According to DFT-r2SCAN, hcp Fe (P63/mmc) has a V/N of 9.9 Å^3/atom. Experiment gives Fe (Im-3m) a volume of 11.78 Å³/atom (298 K, diffraction).
At the HSE06+D3 level, CdAt2 (P4_2/nmc) shows a V/N of 45.3 Å^3/atom.
According to rVV10, Mo2PdTe3Se3 (R3) (remark: doubtful) has a V/N of 24.7 Å^3/atom.
According to DFT-PBEsol, LaSeO (I4/mmm) has a V/N of 21.6 Å^3/atom.
According to DFT-HSE06, YMnRuSi2 (I-4m2) has a V/N of 16.4 Å^3/atom.
According to DFT-PBEsol, MgHg2Zn3S6 (P3m1) (under 0.5 GPa) has a V/N of 21.5 Å^3/atom.
According to BLYP, La2NiZn (Fm-3m) has a V/N of 26.2 Å^3/atom.
According to DFT-r2SCAN, BaS2 (barium disulfide) (Immm) has a V/N of 30.6 Å^3/atom. As measured, BaS2 (C2/c) has a volume of 29.04 Å³/atom (diffraction).
At the r2SCAN+SOC level, IrAg7 (Fm-3m) shows a V/N of 16.7 Å^3/atom.
At the r2SCAN+D3(BJ)-ATM level, LiNbO3-type zinc metastannate (R3c) shows a V/N of 11.2 Å^3/atom.
According to GFN1-xTB (tight binding), ordered Sn0.5Ge0.5 (P6_3mc) has a V/N of 28.3 Å^3/atom.
At the DFT-r2SCAN level, La2Zn2AsSbO2 (P4mm) (+1.6% equibiaxial strain in (001)) shows a V/N of 20.6 Å^3/atom.
According to AM05, ordered HgS0.5Se0.5 (P-4m2) has a V/N of 27.5 Å^3/atom.
At the DFT-PBEsol level, Mo2IrZn (P4/mmm) shows a V/N of 14.4 Å^3/atom.
At the GFN1-xTB (tight binding) level, hcp Rh (P63/mmc) shows a V/N of 14.4 Å^3/atom. In experiments on Rh (Fm-3m), the volume is 13.75 Å³/atom (diffraction).
At the DFT-PBEsol level, ScInAl2O6 (P-3m1) (at 4 GPa) shows a V/N of 10.4 Å^3/atom.
According to PET-OMat-S (machine-learned potential), Sn4SSeTe2 (R-3m) (at 6 GPa) has a V/N of 26.5 Å^3/atom.
According to MS-B86bl, PtGe2 (platinum digermanide) (Pnnm) has a V/N of 17.5 Å^3/atom. In the lab, it shows a volume of 17.39 Å³/atom (diffraction).
According to PET-MAD-S 1.6 (machine-learned potential), ordered Cd0.5Zn0.5S0.5Se0.5 (P-6m2) has a V/N of 19.7 Å^3/atom.
At the DFT-HSE06 level, VCr2 (C2/m) shows a V/N of 11.7 Å^3/atom.
According to DFT-r2SCAN, ordered In0.5Ga0.5P0.5Sb0.5 (P3m1) (-1% equibiaxial strain in (0001)) has a V/N of 27.0 Å^3/atom.
According to HSE06+D3(BJ), VTe2 (vanadium ditelluride) (P-3m1) has a V/N of 23.8 Å^3/atom. Experiment gives VTe2 (C2/m) a volume of 24.47 Å³/atom (diffraction).
At the HSEsol level, BaCd2N2 (P-3m1) shows a V/N of 17.2 Å^3/atom.
At the DFT-PBEsol level, Pb2MgSSe2 (Imm2) shows a V/N of 24.9 Å^3/atom.
According to HISS, GdCuMnGe2 (I-4m2) (-3.6% equibiaxial strain in (100)) has a V/N of 17.3 Å^3/atom.
At the DFT-r2SCAN level, ZrNb2Al2 (P4/mbm) shows a V/N of 18.1 Å^3/atom.
At the rev-vdW-DF2 level, rhombohedral nickel carbide (+2.4% equibiaxial strain in (0001)) shows a V/N of 9.9 Å^3/atom.
According to PET-MAD-S 1.6 (machine-learned potential), Mg2SiO4 (magnesium orthosilicate) (Cmc2_1) has a V/N of 8.7 Å^3/atom. Measurements on Mg2SiO4 (Pnma) find a volume of 10.34 Å³/atom (diffraction).
At the DFT-r2SCAN level, Ga2PAs (P3m1) (+1% biaxial strain in the (0001) plane) shows a V/N of 21.8 Å^3/atom.
According to DFT-PBEsol, Sr2C3 (Pnnm) has a V/N of 19.5 Å^3/atom.
At the DFT-HSE06 level, Ta3ZrW2 (P4/mmm) (+3% axial strain in the [001] direction) shows a V/N of 18.2 Å^3/atom.
At the GFN1-xTB (tight binding) level, TiS2 (P21/c) shows a V/N of 17.3 Å^3/atom. As measured, TiS2 (C2/m) has a volume of 39.12 Å³/atom (diffraction).